Calculated properties

When SrMn2O4 (C2/c) is calculated with r2SCAN, the largest local magnetic moment (spin contribution) is 3.121 μB.
We ran HSE06 on CsCl-type CeTe and found that its largest local magnetic moment (spin contribution) is 1.355 μB. When CeTe (Fm-3m) is measured, the ordered moment is 0.3 μB (for Ce).
We ran r2SCAN+D3(BJ) on a Se-on-Cl substitution (Se_Cl) in VOCl (Pmmn) (25% Se-doped, under +1.5% (001) epitaxial strain) (remark: doubtful: the result may have an error that comes from the set-up or the analysis) and found that its largest local magnetic moment (spin contribution) is 1.391 μB.
When a (100) slab of GdScO3 (Pnma) (t_film = 8.7 Å) is calculated with PBE, the largest local magnetic moment (spin contribution) is 6.802 μB.
We ran PBEsol on CuCrO2 (C2/m) and found that its largest local magnetic moment (spin contribution) is 2.261 μB. Measurements on CuCrO2 (R-3m) find an ordered moment of 2.8 μB (single crystal, for Cr, 5 K, neutron diffraction).
When EuRu4P12 (Im-3) is calculated with r2SCAN, the largest local magnetic moment (spin contribution) is 6.626 μB.
We ran PBEsol on VZr2NbO8 (I-4) and found that its largest local magnetic moment (spin contribution) is 1.327 μB.
When EuY2Se4 (I-42d) is calculated with PBE, the largest local magnetic moment (spin contribution) is 6.750 μB.
We ran PBEsol on Fe3Ni20B6 (Fm-3m) and found that its largest local magnetic moment (spin contribution) is 3.211 μB.
When Ta4MnS8 (P63/mmc) is calculated with optB86b-vdW, the largest local magnetic moment (spin contribution) is 3.835 μB. As measured, Mn0.25TaS2 (alloy) has an ordered moment of 4.2 μB (for Mn, 4.2 K).
We ran WC on a (001) slab of rutile MnF2 (t_film = 5.0 Å) (remark: not the ground state) and found that its largest local magnetic moment (spin contribution) is 4.478 μB.
When Sr2FeO3Cl (P4/nmm) is calculated with r2SCAN (remark: not the ground state), the largest local magnetic moment (spin contribution) is 3.613 μB. As measured, it has an ordered moment of 3.93 μB (for Fe, at 4 K, by neutron diffraction, on a powder).
We ran rev-vdW-DF2 on an isolated sheet of FePS3 (C2/m) (2-layer slab) and found that its largest local magnetic moment (spin contribution) is 3.125 μB.
When a S-on-I substitution (S_I) in KI (Immm) ((110)-oriented, in-plane biaxial strain of -2.25%, 1 of 16 sites doped) is calculated with PBEsol (remark: doubtful), the largest local magnetic moment (spin contribution) is 0.426 μB.
We ran HSE06 on a (010) slab of LiCoF4 (P21/c) (t_film = 4.8 Å) (remark: not the ground state) and found that its largest local magnetic moment (spin contribution) is 3.057 μB.
We ran HSE06 on an isolated sheet of NiGaS2Cl2 (remark: doubtful: a missing or small moment may come from starting with too little spin, or none) and found that its largest local magnetic moment (spin contribution) is 0.000 μB.
When a neutral missing Ga atom (v_Ga) in ordered In0.75Ga0.25Se0.75S0.25 (P3m1) (supercell size: 32 atoms) is calculated with r2SCAN+D4, the largest local magnetic moment (spin contribution) is 0.085 μB.
When BiSbMnFeO6 (R3) is calculated with r2SCAN, the largest local magnetic moment (spin contribution) is 3.749 μB.
When a neutral H interstitial defect (H_i) in La4Ti3O12 (R-3) (supercell size: 38 atoms) is calculated with PBE, the largest local magnetic moment (spin contribution) is 0.175 μB.
We ran PBEsol on CrF3 (R-3c) and found that its largest local magnetic moment (spin contribution) is 2.723 μB. Measurements on it find an ordered moment of 3 μB (rhombohedral VF3 type, for Cr, neutron diffraction).
When CeAgSb2 (P4/nmm) is calculated with PBEsol, the largest local magnetic moment (spin contribution) is 0.525 μB. Experiment gives it an ordered moment of 0.33 μB (tetragonal ZrCuSi2 type, for Ce, neutron powder diffraction).
When GaSi11N16 (Pm) is calculated with PBE (remark: doubtful: the moment doesn't fit the electron count, so bands are partly filled on this k-mesh), the largest local magnetic moment (spin contribution) is 0.145 μB.
When CsVAs2Te7 (C2) is calculated with AM05, the largest local magnetic moment (spin contribution) is 2.076 μB.
We ran PBE on CoFe (Pm-3m) and found that its largest local magnetic moment (spin contribution) is 2.746 μB. In the lab, it shows an ordered moment of 3 μB (B2, for Fe, ordered alloy, approximate value, polarised neutron diffraction).